DFT results

formula  symmetry  method  enthalpy of formation [eV per atom]  experimental value
rock-salt LaSb  Fm-3m  r²SCAN  -1.53  formation enthalpy -261.1 kJ/mol, or -1.353 eV/atom (300 K, direct-reaction isoperibol calorimetry)
LuMnMo2O12Re  R3  r2SCAN+U  -2.27  -
LiO4Re  F-43m  r²SCAN  -1.98  LiO4Re (phase not stated): formation enthalpy -253.4 kcal/mol, or -1.831 eV/atom (298 K)
BaTiO3  Cmc21  r²SCAN  -3.40  BaTiO3 (P4mm): formation enthalpy -1659.8 kJ/mol (298 K)
LaReC  P42/mmc  GGA-PBE  0.20  -
cubic double perovskite AlO6SbSr2  -  r²SCAN  -2.79  -
LaSeSn  P4/nmm  r2SCAN+rVV10  -1.56  -
KNiO2  P212121  r2SCAN+U  -1.20  -
FeIr  P4/mmm  GGA-PBE  -0.10  -
Nb3Ni5Sb5  I-4m2  GGA-PBE  -0.19  -
B8CeMgRu2  Amm2  r²SCAN  -0.43  -
CaHfS2  P63/mmc  r²SCAN  -1.85  -